Calculated properties

optB88-vdW predicts that SrTi2C2 (space group I4/mmm, tetragonal) (in the unit cell of SrMn2C2) (remark: doubtful: it relaxed to a cell whose proportions differ from the given one's by over 8%) has a N(E) within ~0.2 eV of EF of 0.473 states/eV per atom.
As measured, unstrained Ga2S3 (Cc) has a volume of 21.34 Å³/atom (294 K, diffraction). DFT-PBEsol gives monoclinic Ga2S3 (space group Cc) (-1.2% biaxial strain in the (001) plane) a volume of 20.9 Å^3/atom.